Computed values

CrS2 (Pa-3)
functional: GGA-PBE
mean atomic volume: 15.7 Å³/atom

LuPaO4 (C2/m)
functional: r²SCAN
ΔHf: -3.98 eV atom⁻¹

BF3 (P3121)
functional: optB86b-vdW
crystal lattice energy: 37.1 kJ mol⁻¹

Cs3CuO4 (I-42m)
functional: r²SCAN
mean atomic volume: 23.8 Å³/atom

LiCaP (P63/mmc)
functional: r2SCANh
calculated Eg^dir: 2.48 eV
ρ: 2.24 g/cc
formation energy with respect to competing phases: 25 meV/atom

NaFeOSe (Pna21)
functional: r²SCAN
ρ: 3.72 g/cc
formation energy with respect to competing phases: -5 meV/atom
cohesive energy: 4.08 eV atom⁻¹

Hf3Mo2Ir3 (P63/mcm)
functional: GGA-PBE
total magnetic moment per atom: 0.00 μB/atom

Ir2NbSb (Fm-3m)
functional: r2SCAN+rVV10
total magnetic moment per atom: 0.00 μB/atom

CoRuP (P4/nmm)
functional: r²SCAN
ρ: 8.38 g/cc
formation energy with respect to competing phases: 140 meV/atom
cohesive energy: 5.15 eV atom⁻¹
density of states at the Fermi level: 0.83 per eV per atom

NaNi3GaO5 (R3m)
functional: r²SCAN
remark: the magnetic order is undecided
total magnetic moment per atom: 0.20 μB/atom

FeS16 (P-4)
functional: GGA-PBE
ρ: 0.96 g/cc
formation energy with respect to competing phases: 99 meV/atom
cohesive energy: 3.16 eV atom⁻¹

CaFeO3 (R-3c)
functional: r²SCAN
ρ: 4.54 g/cc
cohesive energy: 5.32 eV atom⁻¹
density of states at the Fermi level: 0.183 per eV per atom

HfCoCuAl (P3m1)
functional: r²SCAN
mean atomic volume: 14.2 Å³/atom

chalcopyrite MnGeAs2
functional: r2SCAN linear response, mean field
mean-field T_N from linear-response exchange constants: 345 K

L21 TiMnCo2, transition: Curie
functional: r2SCAN linear response, mean field
TC^MFA (linear response): 1782 K

CoCl2 (P-3m1)
functional: HSE
calculated bandgap: 4.17 eV
measured: CoCl2 (R-3m): optical gap 3.35 eV (single crystal, charge-transfer absorption edge)

Ce2Ti3Ge4 (P21/c)
functional: GGA-PBE
ρ: 6.80 g/cc
formation energy with respect to competing phases: -27 meV/atom
cohesive energy: 5.13 eV atom⁻¹
density of states at the Fermi level: 1.31 per eV per atom

Zr2OsPtSb2 (I-42d)
functional: GGA-PBE
mean atomic volume: 21.7 Å³/atom

EuSe2 (I4/mcm)
functional: r²SCAN
mean atomic volume: 26.1 Å³/atom

Tl2MnPdF6 (I4/mmm)
functional: r2SCAN+U
total magnetic moment per atom: 0.00 μB/atom

BaPdS6 (P42/m)
functional: r2SCAN+rVV10
ΔHf: -0.74 eV atom⁻¹

W6Ni3Si4 (C2/m)
functional: r²SCAN
mean atomic volume: 12.9 Å³/atom

Li4TeO5 (P-1)
functional: HSE
calculated bandgap: 5.06 eV

LaMnSiN3 (Cm)
functional: HSE
mean atomic volume: 13.4 Å³/atom